DFT results

Formula; Space group; Case; Functional; Remark; Result; measured
CrNi5P; P4/mmm; -; r²SCAN; -; net magnetization 0.4 Bohr magnetons per atom; -
ordered Hf0.5Zr0.5N; R-3m; -; r²SCAN; -; "DOS near E_F (about ±0.2 eV) 0.307 states/eV per atom; ⟨v_F⟩ 8.367 10⁵ m/s; relative energy vs. the P-6m2 polymorph -45.33 meV atom⁻¹"; -
CuInSnTe4; I-4; -; LDA; doubtful: it includes the strain energy of another functional's geometry; E_form -0.1 eV atom⁻¹; -
AsC2Hf4Se; P-6m2; -2.25% biaxial strain parallel to (0001); v2-sregTM; -; DOS near E_F (about ±0.2 eV) 0.285 states/eV per atom; -
Ag2Co2Cu; R3m; -; GGA-PBEsol; -; atomic volume 13 A^3/atom; -
S5Te3V2W2; Pm; -0.75% biaxial strain parallel to (100); r²SCAN+D3(BJ); -; "DOS near E_F (about ±0.4 eV) 0.504 states/eV per atom; strain-induced change in total energy 0.891 meV atom⁻¹; average in-plane stress (tensile positive) -0.796 GPa"; -
MoReS6Ti; Cm; uniaxial strain ∥ [100]: +3.6%; r²SCAN+D3(BJ); -; "longest Mo bond length in the first coordination shell 2.402 angstrom; ⟨ε_⊥⟩ -0.978 %"; -
Se6TiWZr; Cm; -; r²SCAN+rVV10; -; DOS near E_F (about ±0.2 eV) 0.493 states/eV per atom; -
ordered Si0.4Ge0.6; R3m; under an applied pressure of 6 GPa; HSE; -; calculated energy gap 1.0 eV; Si0.4Ge0.6 (alloy, amorphous): optical gap = 1.53 eV (film, hydrogenated (about 10 at.% H), E04 gap (absorption 10^4 cm-1), photothermal deflection spectroscopy)
CGe6Sn5; Pm; -; PET-OMAD-S (machine-learned potential); -; atomic volume 25 A^3/atom; -
Au3Pd; I4/mmm; -; PBEsol+DMFT; -; "largest persistent d-electron local moment in the paramagnet 0.018 Bohr magnetons; largest unscreened (instantaneous) d-shell local moment 0.623 Bohr magnetons; mass enhancement factor 1.013"; -
Cl3FFeTl2; Immm; -; GGA-PBEsol; not the ground state; net magnetization 0.6 Bohr magnetons per atom; -
MoAs; Cmcm; -; LDA; -; calculated energy gap 0.0 eV; -
CdNb2O6; C2/m; -2.4% biaxial strain parallel to (001); LDA; -; "strain-induced change in total energy 11.22 meV atom⁻¹; average in-plane stress (tensile positive) -5.863 GPa"; -
MgS; P6_3mc; P63mc before relaxation; GGA-PBEsol; -; "elastic tensor component C33 93.85 GPa; elastic tensor component C44 15.95 GPa; Poisson's ratio from the Hill-averaged bulk and shear moduli 0.359; longitudinal wave speed c_L in a polycrystal 6.310 km/s; isotropic aggregate V_S 2.961 km/s; Debye temperature derived from elastic moduli 351.3 K"; -
F12MnSnTl4; R-3m; -; PBEsol+U; -; net magnetization 0.2 Bohr magnetons per atom; -
Fe2Mn3Nb; P4/mmm; -; r²SCAN+rVV10; -; E_form 0.1 eV atom⁻¹; -
epsilon-NbN; P63/mmc; at 1.5 GPa, started as P63/mmc; r²SCAN; -; atomic volume 11 A^3/atom; NbN (Fm-3m) at ambient pressure: volume = 10.52 Å³/atom (diffraction)
rock-salt NSc; -; +0.75% biaxial strain parallel to (110); OFR2; -; atomic volume 11 A^3/atom; unstrained NSc (Fm-3m): volume = 10.94 Å³/atom (diffraction)
Ti3Ru2Ir; I4/mmm; +2.4% biaxial strain in the (001) plane; r²SCAN; -; "lattice parameter a 4.456 angstrom; lattice constant c 18.13 angstrom; theoretical density 9.928 g/cm3; nearest-neighbor distance averaged over all atoms 2.685 angstrom; minimum first-shell distance around Ti 2.682 angstrom; longest Ti bond length in the first coordination shell 3.151 angstrom"; -
Co2Cu6Ni3Pt5; P1; 62% unlike-species pairs, P1 ordering; SevenNet-0 (machine-learned potential); -; atomic volume 13 A^3/atom; -
ordered CdSe0.25S0.75; Cmmm; -; vdW-DF-cx; doubtful: it includes the strain energy of another functional's geometry; E_form -0.6 eV atom⁻¹; -
O2Rb5RhSe; P4/mmm; -; BEEF-vdW; -; "Hill-averaged shear modulus G_H 9.52 GPa; Hill-averaged Young's modulus 24.48 GPa; elastic tensor component C11 34.61 GPa; elastic tensor component C12 6.40 GPa; elastic tensor component C13 11.40 GPa; elastic tensor component C33 48.10 GPa"; -
Hf2Sn; I4/mmm; -; GGA-PBEsol; -; incompressibility 121 GPa; -
Ba2SO; Pnnm; -; HSE; -; atomic volume 27 A^3/atom; -
C6H15N3O7; P21; at 2 GPa; HSE06+D3(BJ); -; calculated energy gap 5.5 eV; -
HLuO; R-3m; -; r²SCAN+SOC; -; conduction-band effective mass 0.72 mₑ; -
Fe5Al; C2/m; no spin; LDA; -; DOS near E_F (about ±0.2 eV) 1.633 states/eV per atom; -
MnPt9Au2; P4/mmm; +0.75% biaxial strain in the (100) plane; optB88-vdW; -; calculated energy gap 0.0 eV; -
In3Ni2Zr; P6/mmm; -; LDA; -; DOS near E_F (about ±0.2 eV) 0.526 states/eV per atom; -
CH2Br2; C2/c; -; r²SCAN+D3(BJ)-ATM; doubtful; reciprocal of the direction-averaged inverse hole effective mass 3.532 mₑ; -
AuSe3ThTl; Cmcm; -; r²SCAN; -; atomic volume 28 A^3/atom; -